r2SCAN+rVV10 gives ZnInGaTeS3 [P1] a theoretical least direct gap with spin-orbit coupling of 1.86 eV.
DFT-r2SCAN gives Tl2Sb2OF10 [P2/c] a theoretical least direct gap with spin-orbit coupling of 4.60 eV.
r2SCAN+rVV10 gives (C6H4O2)(C6I2F4) [P-1, no. 2] a theoretical least direct gap with spin-orbit coupling of 1.18 eV.
r2SCAN+rVV10 gives wurtzite GaSb [P63mc] a theoretical least direct gap with spin-orbit coupling of 0.19 eV. Experiment gives GaSb (P63mc) a band gap of 0.84 eV (nanostructure, monochromated valence EELS onset).
r2SCAN+rVV10 gives SrYAuTe3 [Pnma] a theoretical least direct gap with spin-orbit coupling of 0.75 eV.
r2SCAN+rVV10 predicts that Pb2Cs2TeSe2 [C2/m, no. 12] has a theoretical least direct gap with spin-orbit coupling of 0.28 eV.
DFT-r2SCAN predicts that Ca2YTaO6 [I4/m] has a theoretical least direct gap with spin-orbit coupling of 4.29 eV.
r2SCAN+rVV10 predicts that Tl3PO3S [P63] has a theoretical least direct gap with spin-orbit coupling of 2.66 eV.
r2SCAN+rVV10 predicts that RbPbYCl6 [P-31c] has a theoretical least direct gap with spin-orbit coupling of 4.15 eV.
r2SCAN+rVV10 gives LiHI3 [P-1, no. 2] a theoretical least direct gap with spin-orbit coupling of 1.92 eV.
r2SCAN+rVV10 predicts that C14H8F16I2N2 [P-1, no. 2] has a theoretical least direct gap with spin-orbit coupling of 4.38 eV.
r2SCAN+rVV10 predicts that K3Au3Cl8 [C2/c] has a theoretical least direct gap with spin-orbit coupling of 0.37 eV.
r2SCAN+rVV10 predicts that CaGa2I8 [C2/m] has a theoretical least direct gap with spin-orbit coupling of 2.35 eV.
r2SCAN+rVV10 gives the potassium strontium thorium selenide K2SrThSe4 [P2/m, no. 10] a theoretical least direct gap with spin-orbit coupling of 2.28 eV.
r2SCAN+rVV10 gives KIn4I5 [I4/m] a theoretical least direct gap with spin-orbit coupling of 1.67 eV.
DFT-r2SCAN predicts that CsBiF4 [Cmcm] has a theoretical least direct gap with spin-orbit coupling of 2.94 eV.